Computed values

Calculations on NaCu3O2 (R-3m) with r2SCAN meta-GGA (remark: without LO-TO splitting) yield a highest-frequency Γ mode without LO–TO splitting of 646 cm^-1.

With r2SCAN meta-GGA, we obtain for K2 Li1 O8 Rb1 S2 (P-3m1) (remark: without LO-TO splitting) a highest-frequency Γ mode without LO–TO splitting of 1198 cm^-1.

With r2SCAN+rVV10, we obtain for CsInTe2 (I4/mcm) (remark: without LO-TO splitting) a highest-frequency Γ mode without LO–TO splitting of 186 cm^-1.

With r2SCAN meta-GGA, we obtain for RbLiCl2 (Cmcm) (remark: without LO-TO splitting) a highest-frequency Γ mode without LO–TO splitting of 381 cm^-1.

With r2SCAN meta-GGA, we obtain for LaZnGaO4 (I-4) (remark: without LO-TO splitting) a highest-frequency Γ mode without LO–TO splitting of 670 cm^-1.

With r2SCAN+rVV10, we obtain for ZrSnS4 (P-3m1) (remark: without LO-TO splitting) a highest-frequency Γ mode without LO–TO splitting of 359 cm^-1.

With r2SCAN meta-GGA, we obtain for Mo1 O6 Rb1 V1 (Cc) (remark: without LO-TO splitting) a highest-frequency Γ mode without LO–TO splitting of 950 cm^-1.

With r2SCAN meta-GGA, we obtain for Al3 Co1 O6 (R3) (remark: without LO-TO splitting) a highest-frequency Γ mode without LO–TO splitting of 748 cm^-1.

With HSE06 hybrid DFT, we obtain for As1 Be1 K1 (C2/m) (remark: without LO-TO splitting) a highest-frequency Γ mode without LO–TO splitting of 656 cm^-1.

Calculations on Rb2SbCl5 (I4mm) with r2SCAN+rVV10 (remark: without LO-TO splitting) yield a highest-frequency Γ mode without LO–TO splitting of 354 cm^-1.

Calculations on monoclinic silicon arsenide (C2/m) with r2SCAN+rVV10 (remark: without LO-TO splitting) yield a highest-frequency Γ mode without LO–TO splitting of 521 cm^-1.

With HSE06 hybrid DFT, we obtain for GaP (gallium phosphide) (remark: without LO-TO splitting) a highest-frequency Γ mode without LO–TO splitting of 362 cm^-1. In experiments on it, the highest zone-centre phonon is 364.8 cm⁻¹ (far-infrared ellipsometry).

With r2SCAN+rVV10, we obtain for ScTaS4 (P2/m) (remark: without LO-TO splitting) a highest-frequency Γ mode without LO–TO splitting of 366 cm^-1.

Calculations on As1 K1 Mg1 (P4/nmm) with r2SCAN meta-GGA (remark: without LO-TO splitting) yield a highest-frequency Γ mode without LO–TO splitting of 301 cm^-1.

Calculations on Mg1 Na1 P1 (P4/nmm) with r2SCAN meta-GGA (remark: without LO-TO splitting) yield a highest-frequency Γ mode without LO–TO splitting of 365 cm^-1.

With r2SCAN meta-GGA, we obtain for Lu1 O2 Rb1 (I-42d) (remark: without LO-TO splitting) a highest-frequency Γ mode without LO–TO splitting of 695 cm^-1.

Calculations on Au1 K2 Nb1 O4 (Amm2) with r2SCAN meta-GGA (remark: without LO-TO splitting) yield a highest-frequency Γ mode without LO–TO splitting of 823 cm^-1.

Calculations on K2 Mo1 Se4 (Pnma) with r2SCAN+rVV10 (remark: without LO-TO splitting) yield a highest-frequency Γ mode without LO–TO splitting of 367 cm^-1.

With r2SCAN+rVV10, we obtain for GeAsSe (Pnna) (remark: without LO-TO splitting) a highest-frequency Γ mode without LO–TO splitting of 323 cm^-1.

With r2SCAN meta-GGA, we obtain for Ge2 O6 Zr1 (P-31m) (remark: without LO-TO splitting) a highest-frequency Γ mode without LO–TO splitting of 768 cm^-1.

Calculations on ThGeO4 (I41/a) with r2SCAN meta-GGA (remark: without LO-TO splitting) yield a highest-frequency Γ mode without LO–TO splitting of 774 cm^-1.